[r²SCAN] CsRbH2Te2 (P21/m), 2 + 2 superlattice: V/N = 37.8 Å³/atom
[GGA-PBEsol] Fe₄Pt₆CoNi (P4/mmm, tetragonal), superlattice with a 2 + 2 repeat: V/N = 13.2 Å³/atom
[r²SCAN] Ni₂B (I4/mcm, tetragonal): V/N = 8.5 Å³/atom [observed: volume 8.82 Å³/atom (diffraction)]
[PET-OMAD-S (machine-learned potential)] KNaCd2Sb2 (P-3m1): V/N = 29.0 Å³/atom
[r²SCAN] ZnRuPt₃ (P2/c, monoclinic), superlattice with a 2 + 2 repeat: V/N = 14.7 Å³/atom
[r²SCAN] YZn₂AlGa (P4/nmm, tetragonal), superlattice with a 1 + 1 repeat: V/N = 18.0 Å³/atom
[PET-OMAD-S (machine-learned potential)] CuAlBr₄ (I4̄, tetragonal): V/N = 28.6 Å³/atom [observed: CuAlBr4 (P-42c): volume 29.04 Å³/atom (293 K, diffraction)]
[r²SCAN] Ta3Fe2 (I4/mmm): V/N = 15.5 Å³/atom
[r²SCAN] Hf₂Sn (I4/mmm, tetragonal): V/N = 21.7 Å³/atom
[r²SCAN] Pd2AgGa (P4/mmm): V/N = 15.2 Å³/atom
[GGA-PBEsol] AgCu₂InBi₂ (P4̄m2, tetragonal): V/N = 21.7 Å³/atom
[PET-OMAD-S (machine-learned potential)] Y₄PdAuPb₂ (P1̄, triclinic), superlattice with a 2 + 2 repeat: V/N = 25.2 Å³/atom